| formula | space group | system | functional | remark | result | experimental value |
|---|---|---|---|---|---|---|
| Hf$_3$TiO$_8$ | Cmmm | - | hybrid DFT (HSE06) | - | calculated smallest direct gap 3.283 eV | - |
| HfV$_3$O$_8$ | Pmmm | - | BLYP | - | D(E) averaged from about 0.4 eV below to about 0.4 eV above E$_F$ 0.547 states/eV per atom; spin polarisation near the Fermi level 97.58 %; maximum site-projected spin moment 1.090 Bohr magnetons | - |
| TaWCo6 | P-6m2 | -0.75% biaxial strain in the (0001) plane | DFT (LDA) | - | V/N 11 Å³ per atom | - |
| Hf$_4$CN$_2$ | I$\bar{4}$m2 | -1.5% uniaxial strain along [110] | WC | - | D(E) averaged from about 0.2 eV below to about 0.2 eV above E$_F$ 0.559 states/eV per atom | - |
| BaCd$_2$S$_3$ | Cmmm | - | DFT-PBE | doubtful | D(E) averaged from about 0.2 eV below to about 0.2 eV above E$_F$ 0.082 states/eV per atom | - |
| B2 NiTi | - | - | MEAM (force field) | - | polycrystalline longitudinal elastic wave velocity v$_l$ 5.676 km s⁻¹; transverse elastic wave velocity in the polycrystal 2.897 km s⁻¹; Debye temperature from elastic wave velocities 410.3 K | NiTi (P21/m): Debye temperature = 356.5 K (polycrystal, calorimetric, relaxation calorimetry) |
| Sc$_3$GaH$_{12}$ | R$\bar{3}$m | - | SevenNet-0 (machine-learned potential) | - | C$_{44}$ 2.27 GPa; Poisson's ratio (Voigt–Reuss–Hill average) 0.308; polycrystalline longitudinal elastic wave velocity v$_l$ 4.542 km s⁻¹; transverse elastic wave velocity in the polycrystal 2.393 km s⁻¹; Debye temperature from elastic wave velocities 322.1 K | - |
| TiTaNb$_2$Co$_8$ | R3m | +3% biaxial strain in the (0001) plane | DFT (r2SCAN) | - | out-of-plane strain normal to (0001) -1.965 % | - |
| RbC$_8$ | P6/mmm | - | DFT-PBE | - | V/N 14 Å³ per atom | - |
| ScGe2GaTe5 | P3m1 | - | rev-vdW-DF2 | - | D(E) averaged from about 0.2 eV below to about 0.2 eV above E$_F$ 0.385 states/eV per atom | - |
| ZrSi$_3$C$_2$Ge$_2$ | P3m1 | - | PET-OMat-S (machine-learned potential) | - | bulk modulus 100 GPa | - |
| Ge$_5$HfN$_8$ | I$\bar{4}$ | - | TASK | - | calculated band gap 2.5 eV | - |